| Crystal | Symmetry | Case | Functional | Remark | Result | lab value |
|---|---|---|---|---|---|---|
| Nb2Al | I4/mmm | - | r2SCAN+SOC | - | average volume per atom 17.4 Å3/atom | - |
| Ta5Ru | C2/m | -3% uniaxial strain along [010] | r2SCAN | - | mean density of states in a window of roughly ±0.2 eV centred on EF 0.696 states/eV per atom; energy relative to the unstrained structure 10.77 meV/atom; axial stress under uniaxial loading (tensile positive) -6.687 GPa | - |
| Co2NbTi8V | No. 139 | under biaxial strain of +1% in the (001) plane | PBEsol | doubtful | energy relative to the unstrained structure 1.552 meV/atom | - |
| Hf2Si6W | No. 21 | - | rMS-RPBEl | - | E_form -0.40 eV per atom | - |
| CdCs2F6K | No. 12 | - | r2SCAN | doubtful | average volume per atom 20.0 Å3/atom | - |
| Cl4K2Zn | No. 139 | - | HSE06 | - | average volume per atom 27.3 Å3/atom | Cl4K2Zn (Pna21): volume 28.60 Å³/atom (diffraction) |
| GaInMgO4 | No. 74 | - | PET-OMat-S (machine-learned potential) | - | Hill-averaged shear modulus GH 60.79 GPa; Young's modulus (Voigt–Reuss–Hill average) 159.2 GPa; ν_VRH 0.310; longitudinal wave velocity of the polycrystalline aggregate 6.410 km s⁻¹; polycrystalline shear wave velocity 3.364 km s⁻¹; Debye temperature from elastic constants 488.6 K | - |
| GePbTe4 | No. 97 | +1% biaxial (001) strain at constant perpendicular cell length | LDA | - | lowest Γ-point phonon frequency excluding acoustic modes (imaginary reported as negative) -95.03 cm⁻¹ | - |
| HfZrMoRh | F-43m | - | AM05 | - | mean density of states in a window of roughly ±0.2 eV centred on EF 0.887 states/eV per atom; mean Fermi velocity ⟨vF⟩ 3.656 10⁵ m/s | - |
| Cl4CuSr | No. 140 | - | SevenNet-l3i5 (machine-learned potential) | not the ground state | elastic constant C44 8.08 GPa; ν_VRH 0.352; longitudinal wave velocity of the polycrystalline aggregate 3.914 km s⁻¹; polycrystalline shear wave velocity 1.868 km s⁻¹; Debye temperature from elastic constants 212.4 K | - |
| NOs2 | No. 194 | - | r2SCAN+rVV10 | - | average volume per atom 11.2 Å3/atom | - |
| Ca2PI | R-3m | - | HSEsol | - | calculated lowest direct band-gap energy E_dir 2.598 eV | - |
| Al2GaIn3N6 | No. 12 | - | r2SCAN | - | lowest Γ-point phonon frequency excluding acoustic modes (imaginary reported as negative) 135.4 cm⁻¹ | - |
| CaMg2Cu2 | I4/mmm | - | LDA | - | average volume per atom 19.2 Å3/atom | - |
| InSe3Y | No. 11 | - | WC | - | electron effective mass m* 0.22 mₑ | - |
| BrNTh | No. 129 | under biaxial strain of -0.5% in the (001) plane | HSE06 | doubtful: it relaxed to a cell whose proportions differ from the given one's by over 8% | calculated VBM–CBM gap 3.85 eV | - |
| ordered In0.25Ga0.75N | No. 160 | sheared by +2.25% between the [1-100] and [11-20] axes | r2SCAN | without LO-TO splitting | ω_max(Γ) 729 cm⁻¹ | - |
| CaPtSn | No. 129 | - | PBEsol | - | mean density of states in a window of roughly ±0.2 eV centred on EF 0.583 states/eV per atom | - |
| F6TiY | No. 225 | - | r2SCAN+SOC | - | net magnetic moment μ 0.12 μ_B/atom | - |
| IrSi2 | No. 64 | - | TM | - | mean density of states in a window of roughly ±0.4 eV centred on EF 0.234 states/eV per atom | - |
| Ca2H4Pt | No. 139 | - | B3PW91 | - | average volume per atom 12.4 Å3/atom | - |
| AlNaO6Pb2 | No. 146 | - | HISS+SOC | - | calculated VBM–CBM gap 2.71 eV | - |
| Al2PtRu | No. 123 | - | vdW-DF-cx | - | average volume per atom 13.6 Å3/atom | - |
| Ni2Si2Y | No. 139 | - | PBEsol | without LO-TO splitting | ω_max(Γ) 402 cm⁻¹ | - |
| AsCuFSr | No. 129 | sheared by +3.38% between the [100] and [001] axes | LDA | - | mean density of states in a window of roughly ±0.2 eV centred on EF 0.380 states/eV per atom | - |
| BaLu2O3 | No. 164 | - | PBEsol | - | mean density of states in a window of roughly ±0.2 eV centred on EF 0.367 states/eV per atom; Hill-averaged shear modulus GH 74.60 GPa; Young's modulus (Voigt–Reuss–Hill average) 181.2 GPa; elastic constant C11 199.8 GPa; elastic constant C12 47.18 GPa; elastic constant C13 67.35 GPa | - |
| AlNSc2Ti | No. 123 | - | MACE-MPA-0 (machine-learned potential) | - | lowest Γ-point phonon frequency excluding acoustic modes (imaginary reported as negative) 158.6 cm⁻¹ | - |
| B6Hf2Zr | No. 191 | - | r2SCAN+D3(BJ)-ATM | - | calculated VBM–CBM gap 0.00 eV | - |
| IrRuSc2 | No. 123 | - | HSE06 | - | Hill-averaged shear modulus GH 85.39 GPa; Young's modulus (Voigt–Reuss–Hill average) 219.3 GPa; elastic constant C11 302.9 GPa; elastic constant C12 102.9 GPa; elastic constant C13 100.4 GPa; elastic constant C33 310.9 GPa | - |
| ordered AlP0.5As0.5 | No. 156 | under biaxial strain of -2.4% in the (0001) plane | PBEsol | - | energy relative to the unstrained structure 14.21 meV/atom; average in-plane normal stress (+ tensile, − compressive) -4.461 GPa | - |
| BeTa | No. 63 | - | r2SCAN | - | EPC constant λ 0.598; electron mean free path at 300 K 3.777 nm | - |
| MnNb4 | No. 87 | - | HSE06 | without LO-TO splitting | ω_max(Γ) 251 cm⁻¹ | - |